DFT results

Task: estimate the PBE result for Mn4Nb2O9 (P-3c1) (remark: in its own antiferromagnetic order).
Answer: net magnetization 0.00 Bohr magnetons per atom

Task: estimate the rev-vdW-DF2 result for L12 CrPt3 (Pm-3m).
Answer: net magnetization 0.67 Bohr magnetons per atom
Experiment gives it a saturation moment per atom of 0.545 μB (Cu3Au type, 0 K, ordered state).

Task: estimate the PBEsol result for triclinic Fe2B2O5 (P-1) (remark: in its own antiferromagnetic order).
Answer: net magnetization 0.00 Bohr magnetons per atom

Q: What does vdW-DF3-opt2 give for hexagonal CsMnBr3 (P63/mmc) (remark: in its own antiferromagnetic order)?
A: The net magnetization is 0.00 Bohr magnetons per atom.

Q: What does PBE+U give for Magnéli phase V5O9 (P-1)?
A: The net magnetization is 0.50 Bohr magnetons per atom.

Q: What does MS2 give for cubic CeIr2 (Fd-3m)?
A: The net magnetization is 0.00 Bohr magnetons per atom.

Q: What does PBE give for D03 Fe3Ga (Fm-3m)?
A: The net magnetization is 1.54 Bohr magnetons per atom.

Q: What does optB88-vdW give for TaMn2 (P63/mmc) (remark: in its own antiferromagnetic order)?
A: The net magnetization is 0.00 Bohr magnetons per atom.

Q: What does PBEsol give for TiAl3-type VPt3?
A: The net magnetization is 0.11 Bohr magnetons per atom.
In experiments on it, the saturation moment per atom is 0.025 μB (4.2 K, high-field magnetization to 150 kOe).

Task: estimate the PBEsol result for Eu3Sb4S9 (Pnma).
Answer: net magnetization 1.29 Bohr magnetons per atom

Q: What does revTPSS give for Th7Rh3 (P63mc)?
A: The net magnetization is 0.00 Bohr magnetons per atom.

Q: What does revTPSS give for orthorhombic BiMn2O5 (Pbam) (remark: in its own antiferromagnetic order)?
A: The net magnetization is 0.00 Bohr magnetons per atom.

Q: What does r2SCAN give for inverse Heusler Fe2CoSi (F-43m)?
A: The net magnetization is 1.31 Bohr magnetons per atom.
In experiments on it, the saturation moment per atom is 1.248 μB (inverse Heusler Xa (Hg2CuTi type)).

Q: What does r2SCAN give for La3Si2 (P4/mbm)?
A: The net magnetization is 0.13 Bohr magnetons per atom.

Task: estimate the r2SCAN result for tetragonal Na2Ti2Sb2O (I4/mmm) (remark: in its own antiferromagnetic order).
Answer: net magnetization 0.00 Bohr magnetons per atom

Q: What does r²SCAN0 give for CePt (Cmcm) (remark: in its own antiferromagnetic order)?
A: The net magnetization is 0.00 Bohr magnetons per atom.

Task: estimate the PBE+D3 result for orthorhombic BaFeF4 (Cmc21) (remark: in its own antiferromagnetic order).
Answer: net magnetization 0.00 Bohr magnetons per atom

Task: estimate the r2SCAN result for EuZn2P2 (P-3m1).
Answer: net magnetization 1.40 Bohr magnetons per atom
Experiment gives EuZn2P2 (P-3m1) a saturation moment per atom of 1.4 μB (trigonal anti-La2O3 (CaAl2Si2) type, single crystal, in a saturating field, magnetisation versus field).

Q: What does r²SCAN+D3 give for orthorhombic BaGd2ZnO5 (Pnma) (remark: in its own antiferromagnetic order)?
A: The net magnetization is 0.00 Bohr magnetons per atom.

Task: estimate the HSE06+D3 result for orthorhombic EuF3.
Answer: net magnetization 1.50 Bohr magnetons per atom

Q: What does HSE06+D3 give for fcc Ca (Fm-3m)?
A: The net magnetization is 0.00 Bohr magnetons per atom.

Task: estimate the optB88-vdW result for lacunar spinel GaNb4S8.
Answer: net magnetization 0.00 Bohr magnetons per atom

Task: estimate the PBE+D3 result for K3Mo10O30 (C2/m).
Answer: net magnetization 0.00 Bohr magnetons per atom

Q: What does optB88-vdW give for half-Heusler TiCoSb (F-43m)?
A: The net magnetization is 0.00 Bohr magnetons per atom.